NbO₈Ti₂V (Immm), (010)-plane biaxial strain: -0.8% by DFT-PBEsol → magnetic moment 0.17 μ_B/atom
Co₃NiSi₈ (Pm3̄m), at 4 GPa by SevenNet-0 (machine-learned potential) → volume 12.6 Å3/atom
CsCl-type HgLa, (001)-plane biaxial strain: -1.5% by CHGNet 0.3.0 (machine-learned potential) (remark: without LO-TO splitting) → highest Γ-point phonon frequency 67 cm-1
COPbV (P3m1), shear strain of +2.25% between the [11̄00] and [0001] directions by DFT-r2SCAN → calculated Eg 0.00 eV
CuFe₅Pt₂ (Cmmm) by WC (remark: doubtful: it includes the strain energy of another functional's geometry) → formation enthalpy -0.07 eV/atom
Al₂CdSe₄ (Fd3̄m) by mBJ → calculated Eg 2.36 eV [experiment: Al2CdSe4 (I-4): band gap 3.08 eV (13 K, optical energy gap)]
BaLa₂Zr (P6̄m2) by DFT-PBEsol → ρ_calc 6.316 g/cm^3, avg. NN distance rNN 3.389 Å, length of lattice vector a 3.586 Å, c-axis lattice parameter 11.96 Å, mean bond length between the La site and its 12 nearest neighbours 3.614 Å
GeSiCSn (Pmm2), at 3 GPa by DFT-PBEsol → length of lattice vector a 3.204 Å, length of lattice vector b 3.936 Å, c-axis lattice parameter 5.484 Å, ρ_calc 5.556 g/cm^3, avg. NN distance rNN 2.093 Å, shortest center-to-vertex distance in the C coordination polyhedron 1.888 Å
Hf2ZrMoN4 (P3m1), +2% biaxial strain in the (0001) plane, other dimensions held by PET-OMat-S (machine-learned potential) → strain energy 13.67 meV/atom, mean in-plane stress σ∥ (positive = tensile) 8.795 GPa
BeCdSSe (P3m1) by MACE-MPA-0 (machine-learned potential) → bulk modulus 58 GPa
W2TiVO8 (Cmm2) by PET-OMAD-S (machine-learned potential) → bulk modulus 253 GPa
Mo₃ReS₄Se₄ (P3m1), at 2 GPa by PBE+D3(BJ) → volume 17.7 Å3/atom
rutile-type PdF2 (P42/mnm) by DFT-PBEsol → electronic DOS in a window of about ±0.2 eV centered on the Fermi energy 0.766 states/eV per atom
Co2Si (Fm-3m), spins alternating (111) planes by DFT-PBE → largest single-site spin moment (m_max) 0.000 μ_B, ΔE vs. the FM-initialized calculation 2.11 meV per Co atom
FeMoP₂ (P3̄m1) by PBE+SOC → calculated Eg 0.00 eV
Ge₂HfO₈Si (Pmmm), at the lattice parameters of HfSn₂SiO₈ by DFT-PBEsol → electron effective mass m* 0.19 m0
ScPO4 (I-4) by DFT (LDA) → lowest Γ-point phonon frequency excluding acoustic modes (imaginary reported as negative) 31.62 cm-1
Al₃CuLa (I4mm) by PET-MAD-S 1.6 (machine-learned potential) → formation enthalpy -0.51 eV/atom
Ba₂O₆SnZr (P4/mmm) by MACE-MPA-0 (machine-learned potential) → volume 15.0 Å3/atom
Li₂MoO₆Ti (R3), at the lattice parameters of Li₂HfMoO₆ by DFT-PBE (remark: without LO-TO splitting) → highest Γ-point phonon frequency 850 cm-1
HfMoO₅ (Pmn2₁), +2.4% uniaxial strain parallel to [010] by DFT (LDA) → calculated lowest direct bandgap 0.706 eV
Al₂LaLuO₆ (I4̄2m), (001)-plane biaxial strain: -2% by PBE+D4 → calculated lowest direct bandgap 3.618 eV
ClNaO₆Sr₂ (Fm3̄m) by HSE06@PBE → calculated Eg 3.17 eV
CoCsHoSe₃ (Cmcm) by DFT-PBE → formation enthalpy -1.43 eV/atom